Computed values

crystal & space group & system & theory & remark & result & measured \\
\hline
CoPtSi2 & Pmc21 & +1.12% shear strain between [100] and [010] & PBEsol & - & density of states within about 0.2 eV of the Fermi energy 0.230 states/eV per atom; ΔE vs. the undeformed cell 0.648 meV per atom; shear stress component 1.415 GPa & - \\
C49 HfGe$_{2}$ & - & ε$_{biax}$ = -0.5% in the (001) plane & LAK & - & density of states within about 0.2 eV of the Fermi energy 0.262 states/eV per atom & - \\
Gd$_{2}$CuO$_{4}$ & I4/mmm & - & PBEsol & doubtful & density of states within about 0.2 eV of the Fermi energy 0.109 states/eV per atom; spin polarization ratio near the Fermi energy 10.19 % & - \\
ordered Sn$_{0.5}$Ge$_{0.5}$ & Imm2 & - & r2SCAN+SOC & - & density of states within about 0.2 eV of the Fermi energy 0.070 states/eV per atom & - \\
FeCr2Se4 & C2/m & - & LDA & - & density of states within about 0.2 eV of the Fermi energy 0.850 states/eV per atom & - \\
Li$_{3}$Pd & I4/mmm & - & PBE & - & density of states within about 0.2 eV of the Fermi energy 0.289 states/eV per atom & - \\
TaWAs2 & Pmm2 & - & r2SCAN & - & density of states within about 0.2 eV of the Fermi energy 0.383 states/eV per atom; average Fermi velocity 4.570 10⁵ m/s & - \\
AlB2-type MoB$_{2}$ & - & - & SCAN & - & density of states within about 0.2 eV of the Fermi energy 0.460 states/eV per atom; average Fermi velocity 6.941 10⁵ m/s & - \\
B1 CdTe & - & - & LDA & - & density of states within about 0.2 eV of the Fermi energy 0.431 states/eV per atom; average Fermi velocity 5.969 10⁵ m/s; Hill shear modulus 26.70 GPa; E$_{Hill}$ 70.57 GPa; C$_{11}$ 130.1 GPa; C$_{12}$ 33.72 GPa & CdTe (F-43m): shear modulus 14.2 GPa; CdTe (zincblende, F-43m): Young's modulus 37 GPa \\
Pt$_{6}$GeSi$_{2}$ & P$\bar{6}$2m & -2% uniaxial strain parallel to [11$\bar{2}$0] & BLYP & - & density of states within about 0.2 eV of the Fermi energy 0.215 states/eV per atom & - \\
IrCo & P6$_{3}$/mmc & - & PBEsol & not the ground state & density of states within about 0.2 eV of the Fermi energy 1.389 states/eV per atom; average Fermi velocity 3.090 10⁵ m/s; spin polarization ratio near the Fermi energy -17.33 %; maximum local spin moment 1.738 Bohr magnetons & - \\
AgCuIn$_{4}$ & I422 & +3% uniaxial strain parallel to [001] & PBEsol & - & density of states within about 0.2 eV of the Fermi energy 0.390 states/eV per atom; ΔE vs. the undeformed cell 1.812 meV per atom; tension-positive uniaxial stress 0.753 GPa & - \\
beta-CoAl & - & - & AM05 & - & density of states within about 0.2 eV of the Fermi energy 0.424 states/eV per atom; average Fermi velocity 3.241 10⁵ m/s & - \\
LiCu$_{2}$P$_{2}$ & I4/mmm & +1.2% uniaxial strain parallel to [001] & PBE & - & density of states within about 0.2 eV of the Fermi energy 0.197 states/eV per atom; ΔE vs. the undeformed cell 1.061 meV per atom & - \\
Yb$_{2}$RbTlS$_{2}$Se$_{2}$ & R3m & ε$_{biax}$ = -3.6% in the (0001) plane & RPBE & doubtful & density of states within about 0.2 eV of the Fermi energy 0.706 states/eV per atom & - \\
Ag$_{2}$In & P6$_{3}$/mmc & 10 GPa & LDA & - & density of states within about 0.2 eV of the Fermi energy 0.215 states/eV per atom & - \\
hexagonal Sc2AlBi3 & #187 & - & PW91 & - & density of states within about 0.2 eV of the Fermi energy 0.357 states/eV per atom & - \\
CoPt2Cu2 & R3m & - & PBEsol & - & density of states within about 0.2 eV of the Fermi energy 0.773 states/eV per atom; spin polarization ratio near the Fermi energy -53.40 %; maximum local spin moment 1.787 Bohr magnetons & - \\
GeScInSe4 & I-4m2 & -3% uniaxial strain along [001] & optB88-vdW & - & density of states within about 0.2 eV of the Fermi energy 0.196 states/eV per atom & - \\
Co$_{3}$GaN & Pm$\bar{3}$m & - & LAK & - & density of states within about 0.2 eV of the Fermi energy 0.370 states/eV per atom; spin polarization ratio near the Fermi energy -16.04 %; maximum local spin moment 1.323 Bohr magnetons & - \\
Ru2GeSi & Pmn21 & +0.5% biaxial strain in the (001) plane & PBEsol & - & density of states within about 0.2 eV of the Fermi energy 0.701 states/eV per atom; ΔE vs. the undeformed cell 0.674 meV per atom; average of the two in-plane principal stresses (tension taken as positive) 1.762 GPa & - \\
Cr6RuIrN2 & P4/mmm & +3% biaxial strain in the (001) plane & LDA & - & density of states within about 0.2 eV of the Fermi energy 1.345 states/eV per atom & - \\
ordered Ga$_{0.5}$Al$_{0.5}$Sb & C2/m & under biaxial strain of +2% in the (001) plane, other dimensions fixed & r2SCAN & doubtful: the k-mesh, or the interpolation on it, may be too coarse & density of states within about 0.2 eV of the Fermi energy 0.342 states/eV per atom; average Fermi velocity 9.727 10⁵ m/s & - \\
HfTa$_{3}$Si$_{2}$Ge$_{2}$ & Pm & - & PBE & - & density of states within about 0.2 eV of the Fermi energy 0.568 states/eV per atom & - \\
TaNb$_{2}$VC$_{2}$ & Cm & - & PBEsol & - & density of states within about 0.2 eV of the Fermi energy 0.386 states/eV per atom & - \\
AuCu3-type YIn3 & Pm-3m & - & PW91 & - & density of states within about 0.2 eV of the Fermi energy 0.458 states/eV per atom; Hill shear modulus 23.71 GPa; E$_{Hill}$ 62.11 GPa; C$_{11}$ 84.54 GPa; C$_{12}$ 39.42 GPa; C$_{44}$ 24.51 GPa & - \\
V2CN & P4/mmm & -1.6% biaxial strain in the (110) plane & r2SCAN & - & density of states within about 0.2 eV of the Fermi energy 0.619 states/eV per atom; average Fermi velocity 4.848 10⁵ m/s; ΔE vs. the undeformed cell 11.36 meV per atom; average of the two in-plane principal stresses (tension taken as positive) -13.41 GPa & - \\
ThCr2Si2-type SrPd$_{2}$Sb$_{2}$ & - & - & r2SCAN & - & density of states within about 0.2 eV of the Fermi energy 0.356 states/eV per atom & - \\
TiTaRu$_{2}$ & P4/mmm & ε$_{biax}$ = +0.5% in the (001) plane & PBEsol & doubtful: the average over energy may be far from the value at the Fermi level itself, and can even change the other way & density of states within about 0.2 eV of the Fermi energy 0.791 states/eV per atom & - \\
NbSnSe$_{2}$Te$_{2}$ & P2/m & ε$_{biax}$ = -3% in the (001) plane & PBE+D3(BJ) & - & density of states within about 0.2 eV of the Fermi energy 0.424 states/eV per atom; ΔE vs. the undeformed cell 13.31 meV per atom; average of the two in-plane principal stresses (tension taken as positive) -2.746 GPa & - \\
TiWO$_{5}$ & Amm2 & +0.8% uniaxial strain parallel to [010] & BLYP & - & density of states within about 0.2 eV of the Fermi energy 0.088 states/eV per atom; ΔE vs. the undeformed cell 0.768 meV per atom; tension-positive uniaxial stress 2.304 GPa & - \\
hcp Mg & P63/mmc & started as hcp & PBE & - & density of states within about 0.2 eV of the Fermi energy 0.422 states/eV per atom; Hill shear modulus 21.72 GPa; E$_{Hill}$ 54.56 GPa; C$_{11}$ 64.71 GPa; C$_{12}$ 23.69 GPa; C$_{13}$ 22.01 GPa & shear modulus 17 GPa (hcp), Young's modulus 44.8 GPa (hcp), C11 59.4 GPa (hcp, single crystal, 300 K, adiabatic), C12 26.2 GPa (experimental value quoted from the AIP Handbook), C13 21.7 GPa (hexagonal, single crystal, 293 K, ultrasonic) \\